{"compound": "FrNa4Br5", "space_group": "#71", "method": "PET-MAD-S 1.6 (machine-learned potential)", "V/N [Å³/atom]": 32.4}
{"compound": "1T-TaS2", "method": "rVV10", "V/N [Å³/atom]": 19.9, "measured": "TaS2 (Fmm2): volume 35.06 Å³/atom (diffraction)"}
{"compound": "GaAl3As3Sb", "space_group": "#160", "method": "DFT-PBEsol", "V/N [Å³/atom]": 24.3}
{"compound": "Zr3PtCu2Al3", "space_group": "#189", "method": "rMS-RPBEl", "V/N [Å³/atom]": 17.0}
{"compound": "Sc4As3S", "space_group": "#65", "system": "-1% (001) biaxial strain", "method": "r2SCAN+SOC", "V/N [Å³/atom]": 19.5}
{"compound": "Fe2NiSn", "space_group": "#216", "method": "DFT-PBEsol", "V/N [Å³/atom]": 13.0}
{"compound": "Ba3ZrTi2O9", "space_group": "#164", "method": "DFT-PBEsol", "V/N [Å³/atom]": 13.2}
{"compound": "IrSF", "space_group": "#156", "method": "DFT (LDA)", "V/N [Å³/atom]": 14.1}
{"compound": "LaPdO4", "space_group": "P-1", "method": "hybrid DFT (HSE06)", "V/N [Å³/atom]": 14.2}
{"compound": "SiGe3Cl8", "space_group": "#6", "method": "r2SCAN+D3(BJ)", "V/N [Å³/atom]": 29.0}
{"compound": "Nb3In", "space_group": "#123", "method": "DFT (LDA)", "V/N [Å³/atom]": 18.1, "measured": "Nb3In (Pm-3n): volume 18.64 Å³/atom (diffraction)"}
{"compound": "MgNa2SnS4", "space_group": "#82", "method": "DFT-PBEsol", "remark": "doubtful: it relaxed to a cell whose proportions differ from the given one's by over 8%", "V/N [Å³/atom]": 25.1}
{"compound": "BaCaCu4Si4", "space_group": "#65", "method": "MACE-MPA-0 (machine-learned potential)", "V/N [Å³/atom]": 17.9}
{"compound": "ScBiO3", "space_group": "Cc", "system": "-3% biaxial strain in the (001) plane", "method": "PBE0", "V/N [Å³/atom]": 13.2, "measured": "unstrained ScBiO3 (C2): volume 13.73 Å³/atom (diffraction)"}
{"compound": "Cs2TiF6", "space_group": "P-3m1", "method": "hybrid DFT (HSE06)", "V/N [Å³/atom]": 19.4, "measured": "volume 18.59 Å³/atom (295 K, diffraction)"}
{"compound": "Al2In2NP3", "space_group": "#8", "method": "r2SCAN+SOC", "V/N [Å³/atom]": 20.0}
{"compound": "SrMgCu2Cd2", "space_group": "#164", "method": "r2SCAN+SOC", "V/N [Å³/atom]": 22.0}
{"compound": "Al5P2As3", "space_group": "#119", "system": "+1% (110) biaxial strain", "method": "DFT-PBEsol", "V/N [Å³/atom]": 22.1}
{"compound": "CaGeO3", "space_group": "#148", "method": "DFT (r2SCAN)", "V/N [Å³/atom]": 11.6, "measured": "CaGeO3 (Pnma): volume 10.32 Å³/atom (diffraction)"}
{"compound": "Ti2Pt2AlSb", "space_group": "#122", "method": "DFT (LDA)", "V/N [Å³/atom]": 18.3}
{"compound": "CdZn4Se4Te", "space_group": "#160", "system": "at 1.5 gigapascals", "method": "CHGNet 0.3.0 (machine-learned potential)", "V/N [Å³/atom]": 25.0}
{"compound": "RuCoAl2", "space_group": "#225", "method": "DFT (r2SCAN)", "V/N [Å³/atom]": 12.3}
{"compound": "Ba2SrIn2P4", "space_group": "C2/m", "method": "SOGGA", "V/N [Å³/atom]": 26.8}
{"compound": "CdHg3Te4", "space_group": "#38", "method": "Stillinger-Weber (force field)", "V/N [Å³/atom]": 36.4}
{"compound": "MgV2Ga4", "space_group": "#139", "method": "r2SCAN+rVV10", "V/N [Å³/atom]": 15.3}
{"compound": "RbIO3", "space_group": "#31", "method": "DFT-PBEsol", "V/N [Å³/atom]": 18.0, "measured": "RbIO3 (Pm-3m): volume 18.47 Å³/atom (diffraction)"}
{"compound": "LiBO2", "space_group": "Cc", "method": "DFT-PBEsol", "V/N [Å³/atom]": 9.6, "measured": "LiBO2 (P21/c): volume 9.26 Å³/atom (diffraction)"}
{"compound": "BaMn2Bi2", "space_group": "I4/mmm", "method": "HISS", "V/N [Å³/atom]": 31.1}
{"compound": "Ti3Mn2Ru", "space_group": "#123", "method": "DFT (r2SCAN)", "remark": "doubtful", "V/N [Å³/atom]": 14.0}
{"compound": "TiZrSnS6", "space_group": "#8", "system": "+1.6% (001) biaxial strain", "method": "r2SCAN+D3(BJ)", "V/N [Å³/atom]": 22.4}
{"compound": "orthorhombic tridymite (SiO2)", "space_group": "#20", "system": "at 3 gigapascals", "method": "r2SCAN+D3(BJ)", "V/N [Å³/atom]": 12.9, "measured": "SiO2 (C2221) at ambient pressure: volume 15.08 Å³/atom (diffraction)"}
{"compound": "YIr2B2", "space_group": "#70", "method": "DFT (r2SCAN)", "V/N [Å³/atom]": 14.6, "measured": "volume 14.40 Å³/atom (diffraction)"}